Simulation summary

Within RPBE, a sheet of Pd2Pt2TeSe3S4 is found to have a calculated energy band gap of 1.17 eV.
Within PET-OMat-S (machine-learned potential), cubic Pb4TeS3 [Pm-3m, cubic] is found to have an E_f of -0.45 eV/atom.
The (001) surface of tetragonal WSi2 (t_film = 3.9 Å) was studied in DFT (LDA), where its density of states within about 0.2 eV of the Fermi energy equals 1.128 states/eV per atom.
Within DFT (LDA), orthorhombic WSiGe [Cmmm, orthorhombic] is found to have a lattice parameter a of 4.579 Å, a unit-cell parameter b of 7.950 Å and a unit-cell parameter c of 4.574 Å.
Within DFT-PBE, orthorhombic Sc4InN5 [Immm, orthorhombic] (remark: without LO-TO splitting) is found to have an ω_max(Γ) of 606 1/cm.
Within PBE+rVV10L, a sheet of monoclinic SnPtSe4 [C2/m, monoclinic] (2 monolayers) (remark: doubtful: it includes the strain energy of another functional's geometry) is found to have a cleaving energy of 0.23 J m⁻².
Neutral V_In (next to 1 Ga and 3 Te) in trigonal In2Ga2Se3Te [P3m1, trigonal] (32-atom supercell, referenced to the pure elements) was studied in MACE-MPA-0+D3(BJ) (machine-learned potential), where its formation energy equals 1.16 eV.
Within DFT-PBEsol, rhombohedral Ta2BP [R-3m, rhombohedral] is found to have an E_f of -0.69 eV/atom.
Experimentally, WMoS2Se2 (alloy, P63/mmc) has an optical gap of 1.74 eV (nanostructure, UV-Vis absorbance). As_S in hexagonal WMoS2Se2 [P-6m2, hexagonal] (1 in every 8 substituted) was studied in DFT (LDA), where its calculated largest Eg near the Fermi energy equals 0.498 eV and its calculated energy gap between occupied and unoccupied states equals 0.000 eV.
Within DFT-PBE, triclinic In2ScGaAl4O12 [P1, triclinic] (remark: doubtful: it includes the strain energy of another functional's geometry) is found to have an E_f of -2.53 eV/atom.
Within AM05, the (11-20) surface of rhombohedral PtTe [R-3m, rhombohedral] (t_film = 7.9 Å) (remark: doubtful: it includes the strain energy of another functional's geometry) is found to have a γ_surf of 0.81 J m⁻².
Fe_Co (next to 6 Co, 1 Ge and 6 Si) in rhombohedral Co4GeSi3 [R3, rhombohedral] (1 in every 16 substituted) was studied in SCAN (remark: doubtful: it includes the strain energy of another functional's geometry), where its ΔE_sub equals 0.51 eV.
Within DFT-PBE, a (111) film of Ni (around 10 Å in thickness) is found to have a magnetization M of 0.66 Bohr magnetons per atom.
In the lab, TiO2 (Pbca) shows a = 9.19 Å (oP24, on the paper's own axes) and a density of 4.14 g/cm³ (brookite, printed as specific gravity). brookite (TiO2) was studied in DFT-PBEsol, where its lattice parameter a equals 5.126 Å, its unit-cell parameter b equals 9.174 Å, its unit-cell parameter c equals 5.444 Å, its ρ_calc equals 4.145 g/cm^3, its average distance from each atom to its closest neighbor equals 1.879 Å and its shortest interatomic contact equals 1.860 Å.
Experiment gives InN (P63mc) a = 3.53, c = 5.7 Å (wurtzite, powder X-ray diffraction) and a density of 6.88 g/cm³ (hexagonal, 298 K). Within DFT-PBE, InN is found to have a lattice parameter a of 3.575 Å, a unit-cell parameter c of 5.778 Å, a ρ_calc of 6.691 g/cm^3, an average distance from each atom to its closest neighbor of 2.179 Å and a mean nearest-neighbour (NN) distance of indium for a coordination number of 4 of 2.182 Å.
The (100) surface of tetragonal Fe2As [P4/nmm] (9.2 Å film) was studied in DFT-PBE, where its average distance from each atom to its closest neighbor equals 2.419 Å, its z_max − z_min of the slab's atomic positions equals 8.097 Å and its shortest interatomic contact equals 2.334 Å.